Compound & Symmetry & System & Method & Remark & Result & measured \\
\hline
6H-BaFeO3 & P63/mmc & Ir substituting for Fe (site 1 of 2), 1 in 6 & r²SCAN & - & lattice constant a 5.679 Å; lattice constant c 13.90 Å; change in volume per atom 3.717 % & - \\
MoTa₂Zr₂C₅ & #44 & - & r²SCAN & - & lattice constant a 3.202 Å; lattice constant b 4.534 Å; lattice constant c 16.03 Å; density 9.995 g/cm³; mean distance to the nearest neighbour 2.237 Å; shortest distance between two atoms 2.197 Å & - \\
BaPdMnGa & Cm & - & r²SCAN & - & lattice constant a 7.780 Å; lattice constant b 4.492 Å; lattice constant c 6.278 Å; density 6.126 g/cm³; mean distance to the nearest neighbour 2.755 Å; mean distance from Pd to its 6 nearest neighbours 2.649 Å & - \\
SnCuCa & #129 & - & r²SCAN & - & lattice constant a 4.489 Å; lattice constant c 6.911 Å; density 5.303 g/cm³; mean distance to the nearest neighbour 2.808 Å; shortest distance between two atoms 2.662 Å & - \\
GaInAsSb & #156 & - & r²SCAN & - & lattice constant a 4.314 Å; lattice constant c 7.117 Å; density 5.519 g/cm³; mean distance to the nearest neighbour 2.559 Å; mean distance from Ga to its 4 nearest neighbours 2.606 Å & - \\
Fe₂Sm₂O₃Se₂ & #139 & - & GGA-PBEsol & - & lattice constant a 3.906 Å; lattice constant c 18.10 Å; density 7.437 g/cm³; mean distance to the nearest neighbour 2.233 Å; shortest distance between two atoms 1.953 Å & a = 3.998 Å \\
SnCu₆O₈ & #225 & - & r²SCAN & - & lattice constant a 9.132 Å & - \\
MnSb₄Se₇ & #12 & point defect I_Se (next to 1 Mn and 3 Sb), substitution level 1/21 & GGA-PBEsol & not the ground state & lattice constant a 13.21 Å; lattice constant b 4.030 Å; lattice constant c 12.05 Å; mean distance from the doped site to its 4 nearest neighbours 3.092 Å; change in volume per atom 1.951 % & - \\
NiNb₃S₆ & #182 & point defect Ga_Ni, substitution level 1/4 & r²SCAN & - & lattice constant a 5.813 Å; lattice constant c 12.01 Å; mean distance from the doped site to its 6 nearest neighbours 2.460 Å; change in volume per atom 0.754 % & - \\
AgAu₃ & #65 & - & GGA-PBEsol & - & lattice constant a 4.053 Å; lattice constant b 4.032 Å; lattice constant c 8.267 Å; density 17.18 g/cm³; mean distance to the nearest neighbour 2.859 Å; mean distance from Ag to its 12 nearest neighbours 2.872 Å & - \\
CoCr₁₅Mo₄Sc₄ & #160 & - & r²SCAN & - & lattice constant a 9.688 Å; lattice constant c 12.00 Å & - \\
Mo₅Ta₂ & #139 & - & r²SCAN & - & lattice constant a 3.189 Å; lattice constant c 22.41 Å; density 12.27 g/cm³; mean distance to the nearest neighbour 2.746 Å; shortest distance between two atoms 2.720 Å & - \\